DFT results

[PBEsol] rhombohedral CsSbBr6 (R-3): volume = 34 Å³ per atom
[r2SCAN] LaCuSnS3 (P21/m), +2% biaxial strain in the (001) plane (remark: doubtful: it relaxed to a cell whose proportions differ from the given one's by over 8%): volume = 25 Å³ per atom
[vdW-DF-cx] Hf2CrPd (Fm-3m): volume = 17 Å³ per atom
[PET-OMAD-S (machine-learned potential)] wurtzite MgSe: volume = 26 Å³ per atom
[optB88-vdW] PtTe2 (Pnnm): volume = 27 Å³ per atom; vs observed: PtTe2 (P-3m1): volume = 24.43 Å³/atom (diffraction)
[HSEsol] tetragonal VTaRh6 intermetallic (P4/mmm): volume = 13 Å³ per atom
[vdW-DF-cx] monoclinic ordered In0.5Al0.5Cl3 (C2), -0.5% biaxial strain in the (001) plane: volume = 25 Å³ per atom
[LDA] rock-salt CaO (Fm-3m), -2% biaxial strain in the (110) plane: volume = 13 Å³ per atom; vs observed: unstrained CaO (Fm-3m): volume = 13.92 Å³/atom (298 K, diffraction)
[PBEsol] cubic CdAg5 intermetallic (F-43m): volume = 18 Å³ per atom
[r2SCAN] monoclinic V2MoO8 (vanadium molybdenum oxide) (Cm): volume = 13 Å³ per atom; vs observed: V2MoO8 (Cmm2): volume = 13.18 Å³/atom (diffraction)
[HSEsol+SOC] tetragonal BaAuZnGe2 (barium gold zinc germanide) (I4mm): volume = 22 Å³ per atom
[OFR2] tetragonal BiSc4Sb3S4 (I4mm): volume = 22 Å³ per atom
[r2SCAN+SOC] monoclinic In3Se2 (indium selenide) (C2/m): volume = 27 Å³ per atom
[r2SCAN] cubic ordered Mg0.25Hg0.75Te (P-43m): volume = 35 Å³ per atom
[TPSS] RhZnSn (F-43m): volume = 19 Å³ per atom
[MACE-MPA-0 (machine-learned potential)] rhombohedral Ca2LaTaO6 (calcium lanthanum tantalum oxide) (R-3), -0.8% biaxial strain in the (0001) plane: volume = 15 Å³ per atom
[r2SCAN] orthorhombic HgP2 (mercury phosphide) (Pna21), -1.5% uniaxial strain along [001]: volume = 23 Å³ per atom
[PBEsol] tetragonal MgZrN2 (magnesium zirconium nitride) (I41/amd): volume = 11 Å³ per atom
[LDA] stibnite-type Bi2S3: volume = 24 Å³ per atom; vs observed: volume = 25.35 Å³/atom (diffraction)
[HSE03] cubic NbCo2Ti intermetallic (Fm-3m): volume = 14 Å³ per atom
[r2SCAN+rVV10] monoclinic ordered Sn0.5Ge0.5S0.25Se0.75 (Pm), +1% biaxial strain in the (001) plane: volume = 25 Å³ per atom
[MACE-MPA-0 (machine-learned potential)] monoclinic AgSeO3 (P21/m): volume = 14 Å³ per atom
[PBEsol] tetragonal Nb2MoZn intermetallic (P4/mmm), -0.75% uniaxial strain along [110]: volume = 16 Å³ per atom
[r2SCAN] tetragonal SrAuZnSi2 (strontium gold zinc silicide) (I-4m2): volume = 19 Å³ per atom